DFT results

Calculations on SrCd₂P₂ (P3̄m1) with SevenNet-0 (machine-learned potential) yield a mean atomic volume of 24.5 Å³/atom. With PET-MAD-S 1.6 (machine-learned potential), we obtain for Zn2In2GaGe (P1) (+0.8% biaxial strain in the (001) plane) (remark: doubtful) a mean atomic volume of 20.2 Å³/atom. With rev-vdW-DF2, we obtain for Ti2Sn3S2Se8 (P3m1) a mean atomic volume of 24.0 Å³/atom. Calculations on CuIn2BiSe2 (I-4m2) with LDA yield a mean atomic volume of 28.0 Å³/atom. With PET-MAD-S 1.6 (machine-learned potential), we obtain for Ag2CuAl3 (P3m1) a mean atomic volume of 15.6 Å³/atom. With HSE06, we obtain for PbCd₄Se₅ (Imm2) a mean atomic volume of 31.0 Å³/atom. Calculations on AgCuAu3Sn3 (P3m1) (+3% biaxial strain in the (10-10) plane) with PET-OMat-S (machine-learned potential) yield a mean atomic volume of 22.2 Å³/atom. Calculations on La4MgIn3 (R-3m) with HSE06 yield a mean atomic volume of 31.1 Å³/atom. Calculations on Pb₃SnS₄ (C2/c) (uniaxially strained by -1% along [001]) with PET-OMat-S (machine-learned potential) yield a mean atomic volume of 26.4 Å³/atom. With MACE-MPA-0 (machine-learned potential), we obtain for ordered Cu₂Si₀.₅Ge₀.₅Te₃ (Cm) ((100)-plane biaxial strain: -0.8%) a mean atomic volume of 27.0 Å³/atom. With HSE06, we obtain for Zr₂CoZn (P4/mmm) (remark: not the ground state; doubtful) a mean atomic volume of 17.0 Å³/atom. Calculations on AuZn3 (Pmm2) with PBEsol yield a mean atomic volume of 14.7 Å³/atom. Measurements on AuZn3 (Pm-3n) find a volume of 15.43 Å³/atom (diffraction). Calculations on body-centered cubic molybdenum ((111)-plane biaxial strain: -1.5%) with PBEsol yield a mean atomic volume of 15.1 Å³/atom. When unstrained Mo (Im-3m) is measured, the volume is 15.58 Å³/atom (diffraction). Calculations on AuCuIn₂Bi₄ (P3m1) with r2SCAN yield a mean atomic volume of 27.5 Å³/atom. With PBEsol, we obtain for ordered Cd₀.₂₅Hg₀.₇₅Te (Pmn2₁) ((001)-plane biaxial strain: -0.75%) a mean atomic volume of 34.2 Å³/atom. Calculations on Mn₃Au₅ (P4/mmm) with r2SCAN yield a mean atomic volume of 16.7 Å³/atom.